First-principles data

Within SCAN, Cs6OBr4 (space group R-3c) (-2.25% biaxial strain in the (10-10) plane) (remark: doubtful) is found to have a hole eff. mass (directional harmonic avg.) of 7.263 m_0.

Within r2SCAN meta-GGA, B1 KBr is found to have a calculated VBM–CBM gap of 5.07 eV. Experiment gives it a band gap of 7.6 eV.

Within GGA-PBEsol, monoclinic VPt<sub>7</sub>Si<sub>5</sub>Ge<sub>3</sub> (space group Pm) is found to have a V-site bond length averaged over the 10 nearest neighbours of 2.624 Å.

tetragonal CaZrO<sub>3</sub> (space group P4mm) was studied in GGA-PBE, where its average electron effective mass equals 0.67 m_0.

tetragonal CaIn<sub>2</sub>Te<sub>4</sub> (space group I-4) was studied in SevenNet-l3i5+D3(BJ) (machine-learned potential), where its minimum optical phonon frequency ω<sub>min</sub> at the Γ point (imaginary modes negative) equals 41.59 cm⁻¹.

Within r2SCAN meta-GGA, monoclinic ordered Ta<sub>0.2</sub>Nb<sub>0.8</sub>P (space group C2/m) (remark: doubtful: it includes the strain energy of another functional's geometry) is found to have a formation energy of -0.67 eV per atom.

Within GGA-PBE, ZrTi3N4 (space group Cmmm) (-0.8% biaxial strain in the (001) plane) is found to have a calculated VBM–CBM gap of 0.00 eV.

AgIn (space group C2/m) (+3% biaxial strain in the (001) plane) was studied in GGA-PBEsol (remark: doubtful), where its energy relative to the unstrained structure equals 9.369 meV per atom.

Within GGA-PBE, L10 FePd is found to have a volume of 13.9 Å^3/atom.

Within r2SCAN meta-GGA, wurtzite MgTe is found to have a volume of 33.7 Å^3/atom. Experiment gives MgTe (P63mc) a volume of 32.42 Å³/atom (diffraction).

trigonal ordered Sn<sub>0.75</sub>Si<sub>0.25</sub>S<sub>2</sub> (space group P-3m1) was studied in PBE+D3(BJ), where its formation energy equals -0.52 eV per atom.

orthorhombic CSi<sub>3</sub>O<sub>8</sub> (space group Cmmm) was studied in r2SCAN meta-GGA, where its calculated VBM–CBM gap equals 2.51 eV.